Computed values

B2 RbCl, biaxial ε∥ = -1.2%, (110) plane by DFT (PBEsol) (remark: without LO-TO splitting) -> top optical phonon 114 cm-1; vs experimental value: RbCl (Fm-3m): highest zone-centre phonon 118 cm⁻¹ (film, far-infrared transmission)
In₃AlP₃Sb in Amm2, No. 38 by r2SCAN meta-GGA (remark: without LO-TO splitting) -> top optical phonon 410 cm-1
Li₂GeWSe₆ in R3, No. 146 by PET-MAD-S 1.6 (machine-learned potential) (remark: without LO-TO splitting) -> top optical phonon 277 cm-1
zinc-blende CdTe, uniaxial strain ∥ [111]: -1.5% by PET-MAD-S 1.6 (machine-learned potential) (remark: without LO-TO splitting) -> top optical phonon 136 cm-1; vs experimental value: unstrained CdTe (F-43m): highest zone-centre phonon 141 cm⁻¹ (Raman scattering)
TiRuIrAl in P4mm, No. 99, uniaxially strained by +3% along [001], zero transverse strain by DFT (PBE) (remark: without LO-TO splitting) -> top optical phonon 375 cm-1
BSb in P63/mmc by DFT-LDA (remark: without LO-TO splitting) -> top optical phonon 732 cm-1
In₃GaSb₂P₂ in Cmm2, No. 35, pressure: 2 GPa by DFT (PBEsol) (remark: without LO-TO splitting) -> top optical phonon 309 cm-1
TiAl in P4/nmm, -1.5% uniaxial strain along [100] by MEAM (force field) (remark: without LO-TO splitting) -> top optical phonon 360 cm-1
GaInAsSb in R3m, +4.5% uniaxial strain along [0001] by SevenNet-0 (machine-learned potential) (remark: without LO-TO splitting) -> top optical phonon 187 cm-1
rutile (TiO₂) by DFT (PBE) (remark: without LO-TO splitting) -> top optical phonon 769 cm-1; vs experimental value: highest zone-centre phonon 826 cm⁻¹ (rutile, B2g, highest Raman-active mode)
rock-salt TiC by SevenNet-l3i5 (machine-learned potential) (remark: without LO-TO splitting) -> top optical phonon 553 cm-1
Cd₃ZnS₃Se in R3m, No. 160 by DFT (PBEsol) (remark: without LO-TO splitting) -> top optical phonon 288 cm-1